When NaSb (P2_1/c, monoclinic) is calculated with GGA-PBEsol, the volume per atom is 29 Å^3/atom. In experiments on it, the volume is 29.80 Å³/atom (diffraction). We ran optB88-vdW on NbW3Se4Te4 (Pm) and found that its volume per atom is 25 Å^3/atom. When Fe5Ni3B4 (Pm, monoclinic) is calculated with SevenNet-l3i5 (machine-learned potential), the volume per atom is 9 Å^3/atom. When NiCdSb4 (P2_1/c, monoclinic) is calculated with SevenNet-l3i5 (machine-learned potential), the volume per atom is 25 Å^3/atom.